Computed values

With GGA-PBE, we obtain for Ba2ZrPbO6 (P4/mmm) a density of 7.066 g/cc, an average nearest-neighbor distance ⟨d_NN⟩ of 2.298 angstrom, a lattice parameter a of 4.290 angstrom, a unit-cell edge length c of 8.541 angstrom and a mean distance d_avg of the 6 nearest atoms from the Pb site of 2.162 angstrom. Calculations on Ni (Fm-3m) with GGA-PBEsol (remark: doubtful) yield a density of 9.343 g/cc. As measured, Ni (Fm-3m) has a density of 8.9 g/cm³ (fcc, 298 K). Calculations on Ni2PtPd (Pmmm) with GGA-PBEsol yield a density of 13.62 g/cc, an average nearest-neighbor distance ⟨d_NN⟩ of 2.597 angstrom, a lattice parameter a of 2.674 angstrom, a b of 3.576 angstrom, a unit-cell edge length c of 5.340 angstrom and a mean distance d_avg of the 12 nearest atoms from the Ni site of 2.625 angstrom. Calculations on HfGeSiN₄ (#8) with GGA-PBEsol yield a density of 7.460 g/cc, an average nearest-neighbor distance ⟨d_NN⟩ of 1.872 angstrom, a lattice parameter a of 10.33 angstrom, a b of 5.945 angstrom, a unit-cell edge length c of 5.871 angstrom and a conventional unit cell angle β of 124.1 degrees. Calculations on FeMnAsCl (Pmm2) with rev-vdW-DF2 yield a density of 5.229 g/cc, an average nearest-neighbor distance ⟨d_NN⟩ of 2.376 angstrom, a lattice parameter a of 3.207 angstrom, a b of 3.745 angstrom, a unit-cell edge length c of 5.848 angstrom and a mean distance d_avg of the 8 nearest atoms from the Mn site of 2.432 angstrom. With GGA-PBEsol, we obtain for zinc-blende HfC (#216) (+1.5% axial strain in the [001] direction) a density of 10.03 g/cc, an average nearest-neighbor distance ⟨d_NN⟩ of 2.172 angstrom, a min. C–1NN distance of 2.172 angstrom, a maximum first-shell bond length around carbon of 2.172 angstrom and a mean transverse strain ε_trans of -0.711 %. In the lab, unstrained HfC (cubic, Fm-3m) shows a density of 12.7 g/cm³. Calculations on NiPtMo (#44) with GGA-PBEsol yield a density of 14.37 g/cc, an average nearest-neighbor distance ⟨d_NN⟩ of 2.620 angstrom, a lattice parameter a of 2.697 angstrom, a b of 3.756 angstrom, a unit-cell edge length c of 7.981 angstrom and a mean distance d_avg of the 12 nearest atoms from the Mo site of 2.670 angstrom. Calculations on SnFe₂BaO₆ (#123) with GGA-PBEsol yield a density of 6.855 g/cc, an average nearest-neighbor distance ⟨d_NN⟩ of 2.057 angstrom, a lattice parameter a of 3.839 angstrom, a unit-cell edge length c of 7.624 angstrom and a mean distance d_avg of the 6 nearest atoms from the Fe site of 1.916 angstrom. With GGA-PBEsol, we obtain for AuBSi (#194) a density of 9.546 g/cc, an average nearest-neighbor distance ⟨d_NN⟩ of 2.268 angstrom, a lattice parameter a of 3.454 angstrom and a mean distance d_avg of the 12 nearest atoms from the Au site of 2.814 angstrom. With GGA-PBEsol, we obtain for cubic Laves phase Al₂La a density of 4.892 g/cc, an average nearest-neighbor distance ⟨d_NN⟩ of 3.014 angstrom, a lattice parameter a of 8.061 angstrom and a mean distance d_avg of the 16 nearest atoms from the La site of 3.379 angstrom. In experiments on it, the density is 4.74 g/cm³ (X-ray density) and a = 8.149 Å (powder XRD). With rev-vdW-DF2, we obtain for CoNiN₂Cl₂ (#38) (remark: not the ground state) a density of 4.308 g/cc, an average nearest-neighbor distance ⟨d_NN⟩ of 1.938 angstrom, a lattice parameter a of 3.487 angstrom, a b of 3.112 angstrom, a unit-cell edge length c of 15.38 angstrom and a mean distance d_avg of the 2 nearest atoms from the Co site of 1.783 angstrom. With rev-vdW-DF2, we obtain for γ-GeTe a density of 6.141 g/cc, an average nearest-neighbor distance ⟨d_NN⟩ of 2.902 angstrom, a lattice parameter a of 12.00 angstrom, a b of 4.228 angstrom, a unit-cell edge length c of 4.268 angstrom and a mean distance d_avg of the 3 nearest atoms from the Te site of 2.913 angstrom. Experimentally, GeTe (R3m) has a density of 6.2 g/cm³. Calculations on Pb3SiS (P3m1) (at 2 GPa) with GGA-PBEsol yield a density of 8.787 g/cc, an average nearest-neighbor distance ⟨d_NN⟩ of 2.802 angstrom and a mean first-shell distance at the Pb site of 3.341 angstrom. Calculations on Ru (#229) with GGA-PBEsol yield a density of 12.21 g/cc, an average nearest-neighbor distance ⟨d_NN⟩ of 2.614 angstrom, a lattice parameter a of 3.018 angstrom and a mean distance d_avg of the 8 nearest atoms from the Ru site of 2.614 angstrom. Measurements on Ru (hcp, P63/mmc) find a density of 12.2 g/cm³ (293 K). With rev-vdW-DF2, we obtain for NbWS₄ (#187) a density of 6.035 g/cc, an average nearest-neighbor distance ⟨d_NN⟩ of 2.445 angstrom, a lattice parameter a of 3.243 angstrom, a unit-cell edge length c of 12.23 angstrom and a mean distance d_avg of the 6 nearest atoms from the Nb site of 2.460 angstrom. Calculations on HfAl₂BaO₆ (#44) with GGA-PBE yield a density of 6.867 g/cc, an average nearest-neighbor distance ⟨d_NN⟩ of 2.002 angstrom, a lattice parameter a of 5.537 angstrom, a b of 7.596 angstrom, a unit-cell edge length c of 5.356 angstrom and a mean distance d_avg of the 5 nearest atoms from the Hf site of 2.119 angstrom. With GGA-PBEsol, we obtain for Nb₂MoHfN₄ (#25) a density of 10.22 g/cc, an average nearest-neighbor distance ⟨d_NN⟩ of 2.184 angstrom, a lattice parameter a of 2.971 angstrom, a b of 5.507 angstrom, a unit-cell edge length c of 5.126 angstrom and a mean distance d_avg of the 6 nearest atoms from the Mo site of 2.185 angstrom. With GGA-PBEsol, we obtain for Hf4S5Se2Te (Cm) a density of 6.757 g/cc, an average nearest-neighbor distance ⟨d_NN⟩ of 2.574 angstrom, a lattice parameter a of 12.70 angstrom, a b of 7.381 angstrom, a unit-cell edge length c of 7.348 angstrom and a conventional unit cell angle β of 124.2 degrees. Calculations on CrSbI (#187) with rev-vdW-DF2 yield a density of 5.803 g/cc, an average nearest-neighbor distance ⟨d_NN⟩ of 2.784 angstrom, a lattice parameter a of 3.885 angstrom, a unit-cell edge length c of 13.16 angstrom and a mean distance d_avg of the 6 nearest atoms from the Cr site of 2.784 angstrom. Calculations on L11 CuNi with GGA-PBE yield a density of 8.961 g/cc, an average nearest-neighbor distance ⟨d_NN⟩ of 2.514 angstrom, a lattice parameter a of 2.514 angstrom, a unit-cell edge length c of 12.42 angstrom and a mean distance d_avg of the 12 nearest atoms from the Cu site of 2.521 angstrom. With r²SCAN, we obtain for Ga5InN6 (P3m1) a density of 6.258 g/cc, an average nearest-neighbor distance ⟨d_NN⟩ of 1.957 angstrom, a lattice parameter a of 3.241 angstrom, a unit-cell edge length c of 15.97 angstrom and a mean distance d_avg of the 4 nearest atoms from the N site of 1.990 angstrom. With GGA-PBE, we obtain for SnPbSe₂ (#166) a density of 6.979 g/cc, an average nearest-neighbor distance ⟨d_NN⟩ of 3.049 angstrom, a lattice parameter a of 4.333 angstrom, a unit-cell edge length c of 21.25 angstrom and a mean distance d_avg of the 6 nearest atoms from the Se site of 3.065 angstrom. With GGA-PBEsol, we obtain for CoZrAs (#216) a density of 7.785 g/cc, an average nearest-neighbor distance ⟨d_NN⟩ of 2.498 angstrom, a lattice parameter a of 5.769 angstrom and a mean distance d_avg of the 4 nearest atoms from the As site of 2.498 angstrom. Calculations on NaCl-type AgCl (-1.5% axial strain in the [110] direction) with GGA-PBEsol yield a density of 5.907 g/cc, an average nearest-neighbor distance ⟨d_NN⟩ of 2.718 angstrom, a min. Cl–1NN distance of 2.718 angstrom, a maximum first-shell bond length around chlorine of 2.728 angstrom and a mean transverse strain ε_trans of 0.672 %. When unstrained AgCl (Fm-3m) is measured, the density is 5.56 g/cm³ (single crystal, 293 K).